Simulation summary

Task: estimate the DFT-HSE06 result for tetragonal In$_{4}$NiPd (P4/mmm) (remark: without LO-TO splitting).
Answer: highest phonon wavenumber at q = 0 (without LO–TO splitting) 181 cm⁻¹

Task: estimate the DFT-r2SCAN result for cubic RuTa$_{3}$ (Pm$\bar{3}$n).
Answer: electron-phonon mass enhancement parameter λ 0.394 and electron mean free path at 300 K 5.458 nm

Q: What does MS2 give for tetragonal CdKNaTe$_{2}$ (I$\bar{4}$m2) (constrained to the KNaHgTe$_{2}$ lattice)?
A: The theoretical band gap is 1.32 eV.

Q: What does DFT-r2SCAN give for tetragonal Br$_{5}$Fr$_{2}$NbSe (I4mm)?
A: The ΔH$_{f}$ is -1.59 eV/atom.

Q: What does DFT-PBEsol give for monoclinic AsBa$_{4}$O$_{14}$Sb$_{3}$ (C2/m)?
A: The hole eff. mass (directional harmonic avg.) is 1.485 mₑ, the arithmetic mean of the Voigt and Reuss shear moduli is 73.00 GPa, the aggregate Young's modulus Y (VRH) is 185.3 GPa, the frequency of the highest optical mode at Γ in the computed cell is 724.8 cm⁻¹, the ν (Hill average) is 0.269 and the longitudinal acoustic velocity (polycrystalline average) is 6.006 km s⁻¹.

Task: estimate the DFT-PBEsol result for tetragonal Ge$_{2}$HfSb$_{2}$Zr (P4mm) (constrained to the ZrNbGe$_{2}$Sb$_{2}$ lattice).
Answer: density of states N(E) averaged over approximately E$_{F}$ ± 0.2 eV 0.323 states/eV per atom, Drude plasma energy ħω_p averaged over directions 4.524 eV, unscreened plasma energy in the basal plane 5.255 eV, ρ$_{0λ}$ averaged over transport directions 17.82 10⁻¹⁶ Ω m² and (ρλ)_ab 13.23 10⁻¹⁶ Ω m²

Task: estimate the DFT-PBEsol result for orthorhombic NbTa$_{3}$W$_{4}$ (Cmmm).
Answer: ΔH$_{f}$ -0.09 eV/atom

Task: estimate the PET-OMAD-S (machine-learned potential) result for orthorhombic Au$_{6}$Ga$_{3}$Nb$_{2}$Ta (Cmmm).
Answer: wavenumber of the lowest-lying optical phonon at the Brillouin zone centre (negative if imaginary) 60.10 cm⁻¹

Q: What does MACE-MPA-0 (machine-learned potential) give for orthorhombic In$_{3}$La$_{4}$Pt (Pmm2) (remark: doubtful: it relaxed to a cell whose proportions differ from the given one's by over 8%)?
A: The wavenumber of the lowest-lying optical phonon at the Brillouin zone centre (negative if imaginary) is 11.53 cm⁻¹.

Task: estimate the PET-OMAD-S (machine-learned potential) result for InGa5As6 (P31m).
Answer: bulk elastic modulus 62 GPa

Task: estimate the DFT-HSE06 result for trigonal Ga$_{2}$GeMn$_{2}$ (P$\bar{3}$m1) (remark: doubtful).
Answer: volume per atom 17.9 Å3/atom

Task: estimate the AM05 result for cubic LaPPd (F$\bar{4}$3m).
Answer: conduction-band effective mass 0.43 mₑ

Experiment gives unstrained CuInS2 (I-42d) a highest zone-centre phonon of 328 cm⁻¹ (infrared spectroscopy).
Task: estimate the DFT-PBEsol result for trigonal CuInS$_{2}$ (P3m1) (constrained to the YCuS$_{2}$ lattice) (remark: without LO-TO splitting).
Answer: highest phonon wavenumber at q = 0 (without LO–TO splitting) 341 cm⁻¹

Task: estimate the DFT-r2SCAN result for orthorhombic Br$_{3}$ClPbSr (Pmm2).
Answer: volume per atom 32.6 Å3/atom

Q: What does DFT-HSE06 give for tetragonal BiF$_{4}$K (P4/mmm)?
A: The theoretical minimum direct band gap is 6.630 eV.

Q: What does DFT-HSE06 give for cubic AlFrO$_{2}$ (Fd$\bar{3}$m)?
A: The theoretical minimum direct band gap is 5.655 eV, the arithmetic mean of the Voigt and Reuss shear moduli is 52.72 GPa, the aggregate Young's modulus Y (VRH) is 134.6 GPa, the ν (Hill average) is 0.276, the longitudinal acoustic velocity (polycrystalline average) is 5.002 km s⁻¹ and the polycrystalline shear wave velocity is 2.781 km s⁻¹.

Q: What does rVV10 give for trigonal Mo$_{2}$S$_{5}$TeW (P3m1)?
A: The ΔH$_{f}$ is -0.77 eV/atom.

Q: What does DFT-r2SCAN give for ZrTaMo3 (Fmm2)?
A: The volume per atom is 17.1 Å3/atom.

Q: What does r2SCAN+SOC give for rhombohedral Cl$_{6}$CuNa$_{2}$Sn (R3)?
A: The volume per atom is 23.9 Å3/atom.

Task: estimate the DFT-PBEsol result for orthorhombic B$_{4}$InScZr$_{2}$ (Cmmm).
Answer: ΔH$_{f}$ 0.14 eV/atom

Q: What does HISS+SOC give for tetragonal CdN$_{2}$Si (I$\bar{4}$2d)?
A: The theoretical band gap is 3.76 eV.

When unstrained AlSb (zincblende, F-43m) is measured, the smallest direct gap is 2.3 eV (295 K, critical point E0, electroreflectance).
Task: estimate the GW (G₀W₀@r2SCAN) result for AlSb (F-43m) (+2.25% shear strain between [110] and [001]).
Answer: theoretical minimum direct band gap 2.419 eV

Task: estimate the DFT-PBEsol result for eta-AuSn4 (Ccce) (-0.8% uniaxial strain along [001]).
Answer: theoretical band gap 0.00 eV

Q: What does DFT-r2SCAN give for rhombohedral Ga$_{3}$InP$_{4}$ (R3m)?
A: The wavenumber of the lowest-lying optical phonon at the Brillouin zone centre (negative if imaginary) is 54.38 cm⁻¹.